Task: estimate the r²SCAN result for CuDyGe (space group #186).
Answer: volume per atom 18.7 A^3/atom

Task: estimate the vdW-DF2 result for Th3Si2 (space group P4/mbm).
Answer: magnetic moment 0.00 μB/atom

Experiment gives NaH3Se2O6 (P21/c) an optical gap of 4.95 eV (α, single crystal, 293 K, optical absorption edge).
Task: estimate the QSGW with the vertex result for NaH3Se2O6 (space group #14) (structure from r2SCAN relaxation).
Answer: calculated energy band gap 8.33 eV

In the lab, BaS (Fm-3m) shows a refractive index of 2.155 (at 589 nm).
Task: estimate the r2SCAN+rVV10 with independent particles and r2SCAN+rVV10's gap, at long wavelengths result for B1 BaS (after r2SCAN+rVV10 structural relaxation).
Answer: refractive index 2.18 and double refraction 0.000

In experiments on MgH2 (P42/mnm), the volume is 10.27 Å³/atom (diffraction).
Q: What does RPBE give for tetragonal MgH2?
A: The volume per atom is 10.6 A^3/atom.

Experimentally, TiSr2O4 (I4/mmm) has a band gap of 3.52 eV (powder, 295 K, diffuse reflectance).
Task: estimate the r2SCANh result for Ruddlesden-Popper TiSr2O4 (structure from r2SCAN relaxation).
Answer: calculated energy band gap 3.26 eV

Measurements on TiAu2 (I4/mmm) find a = 3.419, c = 8.514 Å (C11b).
Q: What does HSEsol give for TiAu2 (space group I4/mmm)?
A: The cell length a is 3.393 Å and the unit-cell parameter c is 8.553 Å.

Q: What does LAK give for γ-TiAl (space group P4/mmm)?
A: The volume per atom is 16.5 A^3/atom.